Calculated properties

PBE0@PBE predicts that 1:2 ordered perovskite Nb₂MgBa₃O₉ (-2.4% uniaxial strain along [0001]) has a theoretical band gap of 5.3 eV.
GW (G0W0@PBE) gives MgZnF4 (Cmmm) a theoretical band gap of 9.1 eV.
PBEsol predicts that hexagonal NbRuC₂ (#187) (at 6 GPa) has a theoretical band gap of 0.0 eV.
LDA predicts that orthorhombic NbTa₂VO₈ (#47) (remark: doubtful: it includes the strain energy of another functional's geometry) has a formation energy of -2.9 eV/atom.
r²SCAN gives orthorhombic Nb₂TaZr₂N₅ (#44) (+3% uniaxial strain along [100], other dimensions held) a mean distance to the nearest neighbour of 2.224 Å, a shortest distance from N to its first shell of neighbours of 2.205 Å and a longest distance from N to its first shell of neighbours of 2.346 Å.
PBE predicts that rhombohedral perovskite AlBiO₃ (+5.4% shear strain between [0001] and [1-100]) has a theoretical band gap of 2.8 eV.
LDA gives rhombohedral ordered Sc₀.₅Ga₀.₅N (#166) a volume of 10 Å³/atom.
PBEsol predicts that tetragonal ordered Ge₀.₅Si₂.₅N₄ (#82) (at 12 GPa) has a volume of 9 Å³/atom.
PBEsol gives orthorhombic ZrFeN₂Cl (#22) a largest spin moment on one atom of 2.371 μB.
PET-OMAD-S (machine-learned potential) gives rhombohedral AlYO₃ (#148) (+1% biaxial strain in the (0001) plane) a volume of 11 Å³/atom. In the lab, unstrained AlYO3 (P63/mmc) shows a volume of 12.34 Å³/atom (diffraction).
HSE06@PBE gives hydrophilite (CaCl₂) a theoretical smallest direct gap of 6.905 eV. In the lab, it shows a band gap of 10.5 eV (single crystal, XPS and quantum yield).
PBEsol predicts that HfGeSi2O8 (C2/m) has a volume of 9 Å³/atom.
PBE gives orthorhombic Cu₂Mg₂SiGeO₈ (#44) (remark: doubtful: it includes the strain energy of another functional's geometry) a formation energy of -1.8 eV/atom.
PET-OMat-S (machine-learned potential) gives orthorhombic ordered TaAs₀.₅P₀.₅ (#44) (-1% biaxial strain in the (001) plane) an energy relative to the unstrained cell of 3.695 meV/atom and a mean in-plane stress, positive in tension of -3.566 GPa.
MS2 predicts that AgCu (P4/mmm) (+3% uniaxial strain along [001], other dimensions held) has a theoretical band gap of 0.0 eV.
LDA predicts that tetragonal TiZrPb₂O₆ (#99) has a theoretical band gap of 1.6 eV.
HSE06 gives diamond cubic Si a theoretical smallest direct gap of 3.342 eV. Experiment gives it a smallest direct gap of 3.4 eV (300 K).
PBE+U predicts that beta-TeVO4 (P21/c) has a net magnetic moment of 0.2 μB/atom.
WC predicts that a two-dimensional structure of GaInSSe has a theoretical band gap of 1.3 eV.
MACE-MPA-0 (machine-learned potential) gives monoclinic ordered AlP₀.₅As₀.₅ (#9) a volume of 22 Å³/atom.
PET-OMat-S (machine-learned potential) gives tetragonal Sn₂ZnCdCu₄S₈ (#111) a volume of 21 Å³/atom.
PBE predicts that B2 TiZn (Pm-3m) (-0.8% biaxial strain in the (001) plane) has a volume of 15 Å³/atom.
MS2 predicts that a two-dimensional structure of Mo₃S₅Te (remark: doubtful) has an electron affinity of 5.0 eV.
PBE gives Y3Ni6Si2 (Im-3m) (+2.4% uniaxial strain along [111]) a volume of 16 Å³/atom.
WC gives trigonal PtPdS₂ (#164) a theoretical band gap of 0.0 eV.
PBE+D3(BJ) gives trigonal Ga₃InTe₂Se₂ (#156) (-1.5% biaxial strain in the (0001) plane) a lattice constant a of 3.933 Å, a lattice constant c of 16.51 Å, a density of 5.535 g/cm³, a mean distance to the nearest neighbour of 2.573 Å, a shortest distance from Ga to its first shell of neighbours of 2.453 Å and a longest distance from Ga to its first shell of neighbours of 2.642 Å.
LDA gives orthorhombic CrVRbO₆ (#74) (at 2 GPa) a volume of 12 Å³/atom.
PBE+D3(BJ) predicts that monoclinic Pt₂NbTe₆ (#12) has a mean distance from the Te site to its 3 nearest neighbours of 2.739 Å.
PBEsol predicts that rhombohedral WLi₈O₆ (#148) (-3% biaxial strain in the (0001) plane) has an energy relative to the unstrained cell of 11.73 meV/atom and a mean in-plane stress, positive in tension of -7.364 GPa.
PBE predicts that orthorhombic MoNb (#65) (at 16 GPa) has a lattice constant a of 3.158 Å, a lattice constant b of 4.485 Å, a lattice constant c of 4.441 Å, a density of 9.970 g/cm³, a mean distance to the nearest neighbour of 2.725 Å and a shortest distance from Nb to its first shell of neighbours of 2.725 Å.
PBE predicts that cubic RhMn (#221) has a net magnetic moment of 2.0 μB/atom.
LDA gives HfNbCN (R3m) (+1.5% uniaxial strain along [1-100]) a density of states within about 0.2 eV of the Fermi level of 0.324 states/eV per atom, a mean Fermi velocity of 6.878 10⁵ m/s, an energy relative to the unstrained cell of 3.427 meV/atom and a uniaxial stress, positive in tension of 6.789 GPa.